Calculated properties

We ran DFT (PBEsol) on SnS2 (I-42d) and found that its volume is 27.5 Å³ per atom.

Measurements on KCuO (I4/mmm) find a volume of 19.82 Å³/atom (diffraction). When KCuO (I4/mmm) is calculated with SevenNet-l3i5 (machine-learned potential), the volume is 20.3 Å³ per atom.

We ran MACE-MPA-0 (machine-learned potential) on AlB$_3$N$_2$P$_2$ (R3m) and found that its volume is 9.9 Å³ per atom.

We ran PBE+D3(BJ) on Zn$_4$S$_3$Te (Cm) (external pressure of 4 GPa) and found that its volume is 20.5 Å³ per atom.

Experimentally, TaN (P63/mmc) has a volume of 9.89 Å³/atom (diffraction). We ran PET-MAD-S 1.6 (machine-learned potential) on TaN (P63/mmc) and found that its volume is 10.6 Å³ per atom.

We ran DFT (r2SCAN) on Co$_2$IrPd$_2$Si$_5$ (P4mm) and found that its volume is 12.4 Å³ per atom.

We ran DFT (r2SCAN) on rock-salt CsBr and found that its volume is 49.0 Å³ per atom.

In the lab, unstrained Fe (Im-3m) shows a volume of 11.64 Å³/atom (10 K, diffraction). When bcc Fe ([001] axis strained uniaxially by -1.2%) is calculated with PET-OMat-S (machine-learned potential), the volume is 11.3 Å³ per atom.

In the lab, SnSb (Fm-3m) shows a volume of 28.79 Å³/atom (diffraction). We ran DFT (LDA) on SnSb (P6/mmm) and found that its volume is 26.9 Å³ per atom.

When HfZr$_2$TiSi$_4$ (Pmm2) (external pressure of 12 GPa) is calculated with DFT (PBEsol), the volume is 15.3 Å³ per atom.

We ran DFT (LDA) on SiGe (R-3m) and found that its volume is 20.7 Å³ per atom.

When MgZnSn$_2$O$_6$ (R3) (-2% equibiaxial strain in (0001)) is calculated with PET-OMat-S (machine-learned potential), the volume is 11.6 Å³ per atom.

When Ga$_2$AlB$_3$N$_6$ (Amm2) (external pressure of 6 GPa) is calculated with PBE+D3(BJ), the volume is 10.2 Å³ per atom.

We ran DFT (PBE) on γ-MoC (P-6m2) (at 9 GPa) and found that its volume is 10.2 Å³ per atom.

When HfZr$_2$VO$_8$ (Amm2) is calculated with DFT (PBEsol), the volume is 10.6 Å³ per atom.

We ran DFT (PBEsol) on Y$_3$Si$_6$N$_{11}$ (P4bm) (external pressure of 12 GPa) and found that its volume is 10.9 Å³ per atom.